α-Zr was studied in BLYP, where its stiffness matrix element C33 equals 148 GPa, its stiffness matrix element C44 equals 22.3 GPa and its stiffness matrix element C66 equals 36.9 GPa. Experimentally, Zr (P63/mmc) has a C33 of 164.8 GPa (single crystal, ultrasonic), a C44 of 32.1 GPa (α, single crystal) and a C66 of 43.2 GPa (α, single crystal, 73 K).